DFT results

Within HSE06@PBE, ordered Ba0.5Sr0.5HfO3 (I-42m, no. 121) is found to have a theoretical bandgap energy of 5.61 eV.
Within GW (G₀W₀@PBE), B1 lead(II) telluride is found to have a theoretical bandgap energy of 0.95 eV. In the lab, it shows a band gap of 0.32 eV (rock salt, 300 K, earlier experiment).
Within r²SCAN, SnGeSi2O8 (Immm) (+1% uniaxial strain along [100]) is found to have a theoretical bandgap energy of 3.27 eV.
thallium cadmium triiodide (TlCdI3) (Cmcm, no. 63) was studied in GGA-PBE, where its theoretical bandgap energy equals 2.07 eV.
rhombohedral germanium monoselenide was studied in GW (G₀W₀@PBE) (remark: doubtful: the step to a band edge, which was taken from another method's bands, may not hold here), where its theoretical bandgap energy equals 0.17 eV. Experiment gives GeSe (orthorhombic, Pnma) a band gap of 1.16 eV.
Within PW91, Co3NiSi8 (R-3m, no. 166) (at p = 10 GPa) is found to have a theoretical bandgap energy of 0.00 eV.
AlTa (P3m1, no. 156) was studied in r²SCAN, where its theoretical bandgap energy equals 0.00 eV. In experiments on AlTa (phase not stated), the band gap is 0 eV (metallic, no gap).
ordered Sn0.1Ge0.1Si0.8C (Pm, no. 6) (strained +3.6% in shear between [001] and [010]) was studied in HSE06@PBE, where its theoretical bandgap energy equals 1.88 eV.
tetragonal hafnium dioxide (at p = 5 GPa) was studied in GW (G₀W₀@PBE), where its theoretical bandgap energy equals 6.30 eV. Experiment gives HfO2 (phase not stated) a band gap of 5.6 eV (approximate, gate dielectric).
Within GGA-PBEsol, Al2B3N5 (R3m, no. 160) (keeping the Sb2B3N5 lattice) is found to have a theoretical bandgap energy of 0.00 eV.
Within r²SCAN, Y2Sc3InSb6 (Cm, no. 8) is found to have a theoretical bandgap energy of 0.00 eV.
Within RPBE, ordered In0.5Al0.5P0.75As0.25 (R3m, no. 160) (-3.6% isotropic strain within the (0001) plane) is found to have a theoretical bandgap energy of 1.10 eV.